In experiments on Mo3Ga (Pm-3n), the volume is 15.06 Å³/atom (65 K, diffraction). We ran SCAN on A15 Mo₃Ga and found that its volume is 15.0 Å³/atom.